compound; symmetry; case; lab value; theory; result
sulvanite-type Cu₃VTe₄; P-43m; -; -; DFT (r2SCAN); electronic permittivity by r2SCAN 10.09
rhombohedral U₂Ru₃P; R-3m; -; -; DFT (r2SCAN); "depth of absorption at 30.4 nm by TDDFT 16.1 nm; depth of absorption at 58.4 nm by TDDFT 6.0 nm; reflectance at 30.4 nm by TDDFT 2.02 %; reflectance at 58.4 nm by TDDFT 15.9 %"
hexagonal GeTe₂; P6₃/mmc; -; -; r2SCAN+D4; "highest plasma frequency of any direction 4.84 eV; resistivity times mean free path 18.6 10⁻¹⁶ Ω m²; resistivity times mean free path, along the best axis 13.1 10⁻¹⁶ Ω m²; resistivity times mean free path, along the worst axis 114.5 10⁻¹⁶ Ω m²"
chalcopyrite LiGaTe2; I-42d; -; -; AMSET without the carriers' screening of phonons (r2SCAN's bands fitted to HSE06's, with spin-orbit coupling); "share of polar phonons in the pure crystal's scattering of electrons at 900 K 86 %; ratio of the best axis's peak power factor with electrons at 900 K by AMSET to the worst axis's at that doping 1.7; peak power factor with electrons at 900 K by AMSET along the best axis 17.0 μW/(cm K²); conductivity with 10¹⁹ electrons per cm³ at 900 K by AMSET 9 S/cm; mobility with 10¹⁹ electrons per cm³ at 900 K by AMSET 6 cm²/(V s)"
Zr4Ta2C5; C2/m; -; -; anisotropic Eliashberg theory in r2SCAN; superconducting temperature by anisotropic Eliashberg theory in r2SCAN 0.1 K
K2Al2Sb2O7; P-3m1; -; -; r2SCAN0; "electronic permittivity 2.84; lowest optical vibration at Γ 50 cm⁻¹; highest vibration at Γ, with the longitudinal shift 1046 cm⁻¹"
trigonal LiZr₃Te₆; P-3m1; -; -; the bands' velocities (r2SCAN, with PBEsol's spin-orbit correction); plasma energy in r2SCAN, with any correction for spin-orbit coupling 2.43 eV
tetragonal Zr₃Te₂; I4/mmm; -; -; vdW-DF3-opt2; magnetic moment 0.0 μB per atom
Mg3TaIr4; P4/mmm; (112) surface; -; DFT (r2SCAN); surface energy 2.3 J/m²
rhombohedral CaZr(BO₃)₂; R-3; wavelength: 589; -; HSE06 with independent particles, at 589 nm; "refractive index at 589 nm, if that lies below the direct gap, on HSE06's bands 1.76; birefringence at 589 nm, if that lies below the direct gap, on HSE06's bands 0.070"
calcite-type FeBO3; R-3c; (10-14) surface; -; DFT (r2SCAN); ionization energy 7.0 eV
tetragonal Cu₂MgSiTe₄; I-42m; (101) surface plane; -; r2SCAN+rVV10; surface energy 0.5 J/m²
tetragonal Sr₂NbO₄; I4/mmm; -; -; DFT (r2SCAN); formation energy -3.1 eV per atom
Sr2Cu2O5; Pbam; -; -; hybrid DFT (HSE06); magnetic moment 0.0 μB per atom
monoclinic Sr₅Ti₂N₆; C2/c; -; -; hybrid DFT (HSE06); "computed least direct gap 2.67 eV; computed band gap with spin-orbit coupling 2.66 eV"
hexagonal HfTiAl; P6₃/mmc; (11-20) surface plane; -; DFT (PBEsol); work function 4.4 eV
tetragonal TaW₄; I4/m; -; -; DFT (r2SCAN); "density 18.73 g/cm³; energy above competing phases 3 meV/atom; cohesive energy 8.05 eV/atom; states at Fermi level 0.35 per eV per atom"
K3Cd2SbO6; C2/m; (010) surface; -; DFT (r2SCAN); surface energy 0.6 J/m²
pseudobrookite Fe₂TiO₅; -; -; -; r2SCAN+U; "free path beyond which half of the heat is carried at 300 K by the Boltzmann equation in r2SCAN+U 87.9 nm; share of the heat-carrying phonons' scattering that is by four-phonon collisions at 300 K by the Boltzmann equation in r2SCAN+U 8.1 %"
trigonal Rb₃ScV₂O₈; P-3m1; -; -; DFT (r2SCAN); formation energy -2.8 eV per atom
triclinic SrY₂Si₃O₁₀; P-1; -; -; DFT (r2SCAN); "shear modulus 50 GPa; Young's modulus 129 GPa"
Ba(BrO3)2; Fdd2; -; Ba(BrO3)2 (C2/c): formation enthalpy -752.7 kJ/mol, or -0.8668 eV/atom (compiled standard thermochemical table); DFT (r2SCAN); formation energy -0.7 eV per atom
ZnAl₂O₄ spinel; -; (100) surface plane; -; DFT (r2SCAN); surface energy 1.7 J/m²
trigonal LiAsTeO₆; P-31c; -; -; DFT (r2SCAN); lattice thermal conductivity in its best direction at 300 K by the Boltzmann equation in r2SCAN 11.54 W/(m K)